We ran AM05 on CdH<sub>2</sub> [P4<sub>2</sub>/mnm] and found that its computed bandgap energy is 0.55 eV.
We ran HSE06 hybrid DFT on C<sub>12</sub>O<sub>12</sub>Ru<sub>4</sub>S<sub>4</sub> [I-43m] (at 3 GPa) and found that its computed bandgap energy is 3.51 eV.
We ran HSE06 hybrid DFT on Cu<sub>2</sub>TiSe<sub>2</sub>Te [Imm2] and found that its computed bandgap energy is 1.12 eV.
When NbV<sub>2</sub>CrN<sub>4</sub> [Cmmm] is calculated with HSE06 hybrid DFT (remark: doubtful), the computed bandgap energy is 0.00 eV.
We ran rev-vdW-DF2 on Ga<sub>3</sub>B<sub>4</sub>N<sub>4</sub>P<sub>3</sub> [R3m] (at 4.5 GPa) and found that its computed bandgap energy is 0.00 eV.
We ran PBE0 on K<sub>3</sub>TaSeTe<sub>3</sub> [Cmc2<sub>1</sub>] (Cm order with 39% unlike pairs) and found that its computed bandgap energy is 2.80 eV.
We ran DFT (PBEsol) on Rb<sub>2</sub>MnF<sub>4</sub> [Fmmm] and found that its computed bandgap energy is 2.09 eV.
We ran r2SCAN meta-GGA on ScTiRuIn [P4mm] and found that its computed bandgap energy is 0.00 eV.
We ran HSE06 hybrid DFT on Mg<sub>3</sub>Cd<sub>2</sub>ZnTe<sub>6</sub> [P-4m2] (+0.5% uniaxial strain along [001]) and found that its computed bandgap energy is 2.33 eV.
When unstrained TeO2 (P41212) is measured, the band gap is 3.58 eV (powder, 295 K, diffuse reflectance). When γ-TeO<sub>2</sub> (+2% uniaxial strain along [001], other dimensions held) is calculated with DFT (PBEsol), the computed bandgap energy is 2.87 eV.
We ran r2SCAN meta-GGA on Ta<sub>4</sub>Pt<sub>5</sub>Pd [P4/mmm] (+1.5% uniaxial strain along [100]) and found that its computed bandgap energy is 0.00 eV.
When LaNa<sub>3</sub>Se<sub>3</sub> [R-3] is calculated with DFT (PBEsol), the computed bandgap energy is 2.52 eV.
When Ti<sub>8</sub>Co<sub>3</sub>Ag [P4/mmm] is calculated with DFT (PBEsol), the computed bandgap energy is 0.00 eV.
We ran DFT-LDA on NbSn3S3Se5 [Pm] and found that its computed bandgap energy is 0.00 eV.
We ran HSE06 hybrid DFT on SrGaSiH [P3m1] (-1.2% biaxial strain in the (10-10) plane) and found that its computed bandgap energy is 0.87 eV.
We ran HISS on In6PN2Sb3 [Cm] and found that its computed bandgap energy is 0.00 eV.
When ScAgGe<sub>2</sub> [P4/nmm] is calculated with HSE03, the computed bandgap energy is 0.00 eV.
We ran HSE06+D3(BJ) on TiV<sub>3</sub>Te<sub>8</sub> [R-3m] (spins parallel) and found that its computed bandgap energy is 0.00 eV.
We ran r²SCAN+SOC on Zr<sub>2</sub>RhCu<sub>3</sub>Al<sub>2</sub> [P3m1] and found that its computed bandgap energy is 0.00 eV.
When ReB<sub>3</sub> [R-3m] is calculated with SCAN, the computed bandgap energy is 0.00 eV.
When Na<sub>8</sub>SF<sub>6</sub> [R-3] (on the lattice of Ag8SF6) is calculated with HSE06 hybrid DFT, the computed bandgap energy is 4.12 eV.
When Zr<sub>4</sub>Cr<sub>2</sub>IrRh [P4/mmm] is calculated with OFR2, the computed bandgap energy is 0.00 eV.
When Ga<sub>2</sub>TeSe<sub>2</sub> [P1] is calculated with HSE06 hybrid DFT, the computed bandgap energy is 2.03 eV.
As measured, BaZr0.5Sn0.5O3 (alloy, Pm-3m) has a band gap of 4.2 eV (UV-vis diffuse reflectance at room temperature). When Ba<sub>2</sub>ZrSnO<sub>6</sub> [P4/mmm] is calculated with PBE0@PBE, the computed bandgap energy is 4.77 eV.